Calculated properties

compound  symmetry  system  experiment  theory  result
Mn2GaB  Pmn21  -  -  DFT (PBEsol)  lattice parameter along the a axis 2.849 Å; length of lattice vector b 6.452 Å; lattice constant c 4.750 Å; ρ 7.242 g cm⁻³; mean nearest-neighbour (NN) spacing 2.108 Å
ordered Sn1.5Si1.5N4  Pm  +1.2% biaxial strain in the (010) plane  -  DFT (r2SCAN)  lattice parameter along the a axis 8.299 Å; length of lattice vector b 3.127 Å; lattice constant c 8.318 Å; ρ 4.854 g cm⁻³; mean nearest-neighbour (NN) spacing 1.821 Å; min. N–1NN distance 1.723 Å
C54 TiSi2  Fddd  at 7.5 GPa  TiSi2 (Fddd): a = 4.8, b = 8.27, c = 8.55 Å (quoted from Rosenkranz and Frommeyer, on the paper's own axes); TiSi2 (Fddd) at ambient pressure: density 4.13 g/cm³ (pycnometry)  DFT (r2SCAN)  lattice parameter along the a axis 4.708 Å; length of lattice vector b 8.085 Å; lattice constant c 8.418 Å; ρ 4.313 g cm⁻³; mean nearest-neighbour (NN) spacing 2.496 Å; min. Ti–1NN distance 2.512 Å
Li2SO  P6_3mc  -  -  DFT (LDA)  lattice parameter along the a axis 3.545 Å; lattice constant c 8.365 Å; ρ 2.259 g cm⁻³; mean nearest-neighbour (NN) spacing 1.994 Å
Ni2MnGa  Fm-3m  -1.5% uniaxial strain along [111]  unstrained Ni2MnGa (L21, Fm-3m): density 8.13 g/cm³ (293 K, X-ray density from cell 5.827 A, X-ray diffraction); unstrained Ni2MnGa (cubic L2_1 Heusler austenite, Fm-3m): a = 5.825 Å (powder, neutron diffraction)  DFT (PBEsol)  lattice parameter along the a axis 5.699 Å; ρ 8.690 g cm⁻³; mean nearest-neighbour (NN) spacing 2.436 Å; min. Ni–1NN distance 2.435 Å; largest Ni–ligand distance in the first coordination shell 2.478 Å; ⟨ε⊥⟩ 0.335 %
AgCuAl2  Pmm2  +3% uniaxial strain along [001]  -  DFT (r2SCAN)  lattice parameter along the a axis 2.829 Å; length of lattice vector b 4.192 Å; lattice constant c 5.067 Å; ρ 6.229 g cm⁻³; mean nearest-neighbour (NN) spacing 2.659 Å; min. Ag–1NN distance 2.701 Å
AlBN2  R3m  +2% biaxial strain in the (0001) plane  -  DFT (r2SCAN)  lattice parameter along the a axis 2.909 Å; lattice constant c 13.89 Å; ρ 3.220 g cm⁻³; mean nearest-neighbour (NN) spacing 1.655 Å; min. Al–1NN distance 1.821 Å; largest Al–ligand distance in the first coordination shell 1.872 Å
HfNCl  R-3m  -  a = 3.577, c = 27.711 Å (single crystal, single-crystal X-ray diffraction)  PBE+D3(BJ)  lattice parameter along the a axis 3.564 Å; lattice constant c 27.56 Å; ρ 7.490 g cm⁻³; mean nearest-neighbour (NN) spacing 2.315 Å; min. Cl–1NN distance 2.734 Å; largest Cl–ligand distance in the first coordination shell 3.045 Å